Cd3(CO3)2 [P-1] by DFT (r2SCAN) => volume 14.2 Å³/atom
Hf8B4O3 [R-3m] by DFT (r2SCAN) => volume 13.8 Å³/atom
Al7Cu9Te16 [P-4] by DFT (r2SCAN) => volume 27.1 Å³/atom
Ta [P2/m] by DFT (r2SCAN) => volume 18.1 Å³/atom; vs measured: Ta (P-421m): volume 18.34 Å³/atom (diffraction)
TaAg3O4 [C2/c] by DFT (r2SCAN) => volume 14.9 Å³/atom
Hf6N2Te [C222_1] by DFT (r2SCAN) => volume 17.6 Å³/atom
Zn4In3Ga3As6Te4 [P1] by r2SCAN+rVV10 => volume 26.3 Å³/atom
Rh2Sb [Pnma] by DFT (r2SCAN) => volume 16.1 Å³/atom; vs measured: volume 15.89 Å³/atom (diffraction)
ThTe4 [P4/nbm] by r2SCAN+rVV10 => volume 35.1 Å³/atom
In32Sn8GeS31 [P1] by HSEsol => volume 26.1 Å³/atom
VNiCaO5 [C2/c] by r2SCAN+U => volume 11.8 Å³/atom
Ba16LaCu7TaTe7O48 [P4/mmm] by r2SCAN+U => volume 14.0 Å³/atom